Calculated properties

Q: What does r2SCAN give for HfWSi4 in P2/c?
A: The calculated bandgap energy is 0.0 eV.

Task: estimate the PET-MAD-S 1.6+D3(BJ) (machine-learned potential) result for hexagonal Al$_{2}$BeP$_{2}$S in P$\bar{6}$m2 (remark: without LO-TO splitting).
Answer: ω$_{max}$(Γ) 898 cm^-1

Q: What does GFN1-xTB (tight binding) give for hexagonal MoS$_{2}$Se$_{2}$W in P$\bar{6}$m2 (-1% biaxial strain in the (0001) plane) (remark: doubtful: it relaxed to a cell whose proportions differ from the given one's by over 8%)?
A: The lowest optical phonon frequency at Γ (imaginary shown as negative) is 25.41 cm^-1.

Q: What does PBE give for trigonal MnNi$_{2}$O$_{3}$ in P$\bar{3}$m1?
A: The mean atomic volume is 10 Å³/atom.

Q: What does PBEsol give for ZrTi7Si8 in Pmmm (+1% uniaxial strain along [100]) (remark: doubtful)?
A: The ΔE vs. the undeformed cell is 0.611 meV atom⁻¹.

Task: estimate the PET-MAD-S 1.6 (machine-learned potential) result for trigonal As$_{2}$In$_{6}$P$_{3}$Sb in P31m (-1% biaxial strain in the (0001) plane).
Answer: ΔE vs. the undeformed cell 2.132 meV atom⁻¹ and avg. in-plane stress (+ = tension) -1.234 GPa

Task: estimate the r²SCAN+D3(BJ) result for hexagonal Se$_{4}$TaTl in P$\bar{6}$m2.
Answer: mean atomic volume 24 Å³/atom

Task: estimate the PET-OMat-S (machine-learned potential) result for CuAu-type Ga$_{0.5}$In$_{0.5}$As (-0.5% biaxial strain in the (001) plane).
Answer: ΔE vs. the undeformed cell 0.327 meV atom⁻¹ and avg. in-plane stress (+ = tension) -0.399 GPa

Task: estimate the r2SCAN result for δ-AuSn in P63/mmc (+3% biaxial strain in the (10-10) plane) (remark: doubtful).
Answer: ΔE vs. the undeformed cell 9.306 meV atom⁻¹

Task: estimate the r2SCAN result for trigonal Cd$_{3}$Se$_{2}$Te in P3m1 (+2% biaxial strain in the (0001) plane).
Answer: lattice parameter a 4.526 angstrom, c 10.69 angstrom, mass per unit volume 5.455 g/cm^3, average distance from each atom to its closest neighbor 2.695 angstrom, shortest Cd–neighbor distance in the first coordination shell 2.657 angstrom and first-shell Cd bond distance (max.) 2.840 angstrom

Q: What does PBEsol give for orthorhombic AgAuS in Cmcm (+0.75% biaxial strain in the (001) plane)?
A: The m$_{h}$* (harmonic average over directions) is 0.118 m_e.

Q: What does PBE give for rhombohedral Hf$_{2}$MgO$_{6}$Zn in R3?
A: The calculated bandgap energy is 4.7 eV.

Q: What does PBEsol give for pyrite-type CdSe$_{2}$ in Pa$\bar{3}$ (+2% biaxial strain in the (001) plane)?
A: The mass per unit volume is 6.103 g/cm^3, the average distance from each atom to its closest neighbor is 2.507 angstrom, the shortest Se–neighbor distance in the first coordination shell is 2.384 angstrom, the first-shell Se bond distance (max.) is 2.384 angstrom and the ε$_{⊥}$ (normal to the (001) plane) is -2.185 %.

Q: What does rev-vdW-DF2 give for tetragonal Cu$_{5}$Ni$_{4}$Pt in P4/mmm (remark: doubtful)?
A: The electronic density of states near the Fermi level (within about 0.2 eV) is 1.068 states/eV per atom and the spin polarization near E$_{F}$ is -51.95 %.

Task: estimate the PBE result for orthorhombic AlGa$_{4}$In$_{2}$P$_{7}$ in Imm2.
Answer: average electron effective mass 0.18 m_e

Task: estimate the PBEsol result for rock-salt zirconium mononitride in Fm$\bar{3}$m (+2% uniaxial strain along [111]).
Answer: electronic density of states near the Fermi level (within about 0.2 eV) 0.327 states/eV per atom, average band velocity magnitude at E$_{F}$ 10.12 10⁵ m/s, ΔE vs. the undeformed cell 4.802 meV atom⁻¹ and tension-positive uniaxial stress 6.557 GPa

Q: What does PBEsol give for tetragonal gallium tantalate in I4$_{1}$/amd?
A: The arithmetic mean of the Voigt and Reuss shear moduli is 83.50 GPa, the VRH Young's modulus is 225.3 GPa, the elastic constant C$_{11}$ is 446.3 GPa, the elastic constant C$_{12}$ is 110.9 GPa and the elastic constant C$_{13}$ is 156.9 GPa.

Q: What does PBEsol give for orthorhombic Hf$_{2}$MgO$_{5}$ in Cmcm?
A: The first-shell O bond distance (max.) is 2.263 angstrom.

Task: estimate the HSE06 result for monoclinic O$_{7}$P$_{2}$V in P2$_{1}$.
Answer: maximum site-projected spin moment 0.813 μB

Q: What does MACE-MPA-0 (machine-learned potential) give for rhombohedral Co$_{3}$PtSi$_{4}$ in R3?
A: The bulk modulus B$_{0}$ is 229 GPa.

Q: What does PBEsol give for tetragonal N$_{2}$TaV in P4/mmm?
A: The magnetization M is 0.2 μ_B/atom.

Q: What does SCAN give for tetragonal hafnium dioxide?
A: The mean atomic volume is 11 Å³/atom.
As measured, HfO2 (P21/c) has a volume of 11.53 Å³/atom (diffraction).

Q: What does PBEsol give for rhombohedral HfO$_{6}$Pb$_{2}$Ti in R3m (+1% biaxial strain in the (11-20) plane)?
A: The m$_{h}$* (harmonic average over directions) is 0.607 m_e, the ΔE vs. the undeformed cell is 1.686 meV atom⁻¹ and the avg. in-plane stress (+ = tension) is 2.293 GPa.

Task: estimate the PBE result for tetragonal Al$_{2}$InN$_{6}$Sc$_{3}$ in P4mm (+1.6% biaxial strain in the (001) plane) (remark: without LO-TO splitting).
Answer: ω$_{max}$(Γ) 801 cm^-1

Q: What does PET-OMat-S (machine-learned potential) give for cuprite (dicopper oxide) (-3% uniaxial strain along [111]) (remark: without LO-TO splitting)?
A: The ω$_{max}$(Γ) is 623 cm^-1.
In the lab, unstrained Cu2O (cuprite, Pn-3m) shows a highest zone-centre phonon of 605 cm⁻¹ (single crystal, infrared reflectance with Kramers-Kronig transformation).

Task: estimate the r2SCAN result for InPS4 in I-4.
Answer: elastic constant C$_{33}$ 35.15 GPa, elastic constant C$_{44}$ 20.46 GPa, Hill-averaged Poisson ratio 0.252, polycrystalline longitudinal sound velocity 3.614 km s⁻¹, polycrystalline shear wave velocity 2.081 km s⁻¹ and Debye temperature from elastic constants 235.5 K
Measurements on it find a C33 of 40.56 GPa (Brillouin scattering) and a C44 of 22.8 GPa (Brillouin scattering).

Q: What does HSE03 give for BaPbZr2O6 in P4/mmm?
A: The calculated minimum direct band gap is 4.499 eV.

Q: What does SevenNet-l3i5 (machine-learned potential) give for SiCO4 in C2?
A: The lowest optical phonon frequency at Γ (imaginary shown as negative) is -96.82 cm^-1.

Task: estimate the PBE+D3(BJ) result for monoclinic Br$_{6}$K$_{5}$Rb in C2/m (on the lattice of RbK5Cl6).
Answer: calculated bandgap energy 5.0 eV

Q: What does LDA give for trigonal MgPbSSe in P3m1?
A: The average electron effective mass is 0.41 m_e.

Q: What does PBEsol give for rhombohedral AlLaO$_{6}$Sc$_{2}$ in R3 (on the lattice of Sc2InAlO6)?
A: The average electron effective mass is 2.28 m_e.

Task: estimate the GFN1-xTB (tight binding) result for Ga6N5P in P3m1 (+3% biaxial strain in the (0001) plane).
Answer: ΔE vs. the undeformed cell 13.43 meV atom⁻¹ and avg. in-plane stress (+ = tension) 4.690 GPa